First-principles data

HSE12 run on ZrWSe3Te (P3m1) (remark: doubtful: a label or description may not fit the structure that was computed) finished: computed band-gap energy = 0.00 eV
HSE06 run on FrRbAg2Te2 (C2/m) finished: computed band-gap energy = 1.23 eV
HSE12s run on SrIrZn2 (R3m) (remark: without LO-TO splitting) finished: highest optical phonon frequency at Γ = 223 cm-1
r2SCAN run on LuTaP2 (P63/mmc) finished: mean density of states in a window of roughly ±0.2 eV centred on E_F = 0.053 states/eV per atom
PBEsol run on Sc2SSeH2 (P-3m1) finished: volume = 12.9 Å³/atom
PBEsol run on Ag5H4F (R-3m) finished: elastic stiffness c11 = 119.7 GPa, elastic stiffness c12 = 102.5 GPa, elastic stiffness c13 = 90.41 GPa, elastic stiffness c33 = 168.1 GPa, elastic stiffness c44 = 13.23 GPa
HSE06 run on Ag4SnSb (C2/m) finished: E_f = 0.02 eV atom⁻¹
PET-OMat-S+D3(BJ) (machine-learned potential) run on AlN (P42/mnm), under an applied pressure of 12 GPa finished: Tr(κ_L)/3 at 300 K = 236.7 W m-1 K-1, κ_L (⊥ c, 300 K) = 203.2 W m-1 K-1, lattice thermal conductivity κ_L along c at 300 K = 303.7 W m-1 K-1, average lattice thermal conductivity of the isotopically pure crystal at 300 K = 237.0 W m-1 K-1; vs experiment: AlN (P63mc): thermal conductivity = 2.5 W/(cm K) (single crystal, 300 K, grown by sublimation); AlN (P63mc) at ambient pressure: thermal conductivity = 285 W/(m K) (295 K), thermal conductivity = 260 W/(m K) (ceramic, >99.8% purity)
PET-OMAD-S (machine-learned potential) run on CaLaN4 (C2) (remark: without LO-TO splitting) finished: highest optical phonon frequency at Γ = 1502 cm-1
r2SCAN run on Nb2AlC (R-3m) finished: minimum optical phonon frequency ω_min at the Γ point (imaginary modes negative) = 159.9 cm-1
PBEsol run on LiMgGaO3 (Imm2) (remark: without LO-TO splitting) finished: highest optical phonon frequency at Γ = 572 cm-1
HISS run on Pt2RhAl (P4/mmm) (remark: without LO-TO splitting) finished: highest optical phonon frequency at Γ = 257 cm-1
r2SCAN run on ordered Mg0.75Hg0.25Te (P-43m) finished: average ε_∞ = 6.303, static refractive index n(0) averaged over directions = 2.510, optical birefringence (extraordinary minus ordinary) = 0.000
PBEsol run on IrRhZnSi (F-43m) finished: Debye temperature (elastic) = 312.6 K
CAM-B3LYP run on Li2ZnThTe4 (P2/m) finished: computed band-gap energy = 3.62 eV
r2SCAN+D3(BJ)-ATM run on MgAg2TiS4 (I-4) finished: E_f = -1.05 eV atom⁻¹